Simulation summary

* tetragonal BP [I-4m2, No. 119], Si-for-B substitution, 1-in-16 doping, with +1.5% equibiaxial strain parallel to (001): PBEsol calculated widest gap near the Fermi level 0.941 eV, calculated gap between filled and empty levels 0.000 eV [experiment: undoped BP (F-43m): band gap = 2.0 eV (300 K)]
* monoclinic Bi2Se3O10 [C2/c, No. 15]: PBE calculated widest gap near the Fermi level 3.262 eV, calculated gap between filled and empty levels 3.262 eV
* monoclinic In4Al3P5As2 [Cm, No. 8]: HSE06@PBE calculated widest gap near the Fermi level 1.627 eV, calculated gap between filled and empty levels 1.627 eV
* calcite-type MnCO3, neutral F interstitial, 40-atom supercell: r2SCAN calculated widest gap near the Fermi level 1.333 eV, calculated gap between filled and empty levels 0.458 eV
* rhombohedral Al2CS [R3m, No. 160]: r2SCAN calculated widest gap near the Fermi level 1.229 eV, calculated gap between filled and empty levels 1.229 eV
* tetragonal HfSnGe2O8 [I-4, No. 82], Ga-for-Ge substitution (site 1 of 2), 1 of 8 replaced: r2SCAN calculated widest gap near the Fermi level 2.658 eV, calculated gap between filled and empty levels 0.000 eV
* triclinic Ge6STe5 [P1, No. 1]: HSE06@PBE calculated widest gap near the Fermi level 0.816 eV, calculated gap between filled and empty levels 0.816 eV
* cubic K3Sb, neutral K-site vacancy (next to 8 K), 32-atom supercell: HSE06 calculated widest gap near the Fermi level 1.260 eV, calculated gap between filled and empty levels 0.204 eV, net spin moment of the cell 1 μB, largest spin moment on one atom 0.069 μB [experiment: K3Sb (cubic, Fm-3m): band gap = 1.4 eV (p-type)]
* rhombohedral InGaS2 [R3m, No. 160]: HSE06@PBE calculated widest gap near the Fermi level 1.729 eV, calculated gap between filled and empty levels 1.729 eV
* orthorhombic MgSiN2, Sb-for-Si substitution, 1 of 8 replaced: HSE06@PBE calculated widest gap near the Fermi level 2.618 eV, calculated gap between filled and empty levels 1.142 eV, net spin moment of the cell 1 μB, largest spin moment on one atom 0.138 μB [experiment: undoped MgSiN2 (Pna21): band gap = 5.6 eV (X-ray emission and absorption)]
* Sc3InN4 [Fmmm], O substituting for N (site 2 of 3), 1 in 16: PBE calculated widest gap near the Fermi level 0.853 eV, calculated gap between filled and empty levels 0.000 eV
* HfTiZr2O8 [I-42m]: r2SCAN calculated widest gap near the Fermi level 3.848 eV, calculated gap between filled and empty levels 3.848 eV
* Li2ClBr [P4/mmm]: HSE06@PBE calculated widest gap near the Fermi level 6.639 eV, calculated gap between filled and empty levels 6.639 eV
* In4Se3S [P3m1]: PBE+D4 calculated widest gap near the Fermi level 0.474 eV, calculated gap between filled and empty levels 0.474 eV
* monoclinic SnSi3O8 [C2/m, No. 12], Ge-for-Si substitution (site 1 of 2), 1 of 9 replaced: HSE06@PBE calculated widest gap near the Fermi level 4.675 eV, calculated gap between filled and empty levels 4.675 eV
* rhombohedral YSc2GaN4 [R3m, No. 160]: PBEsol0 calculated widest gap near the Fermi level 2.174 eV, calculated gap between filled and empty levels 2.174 eV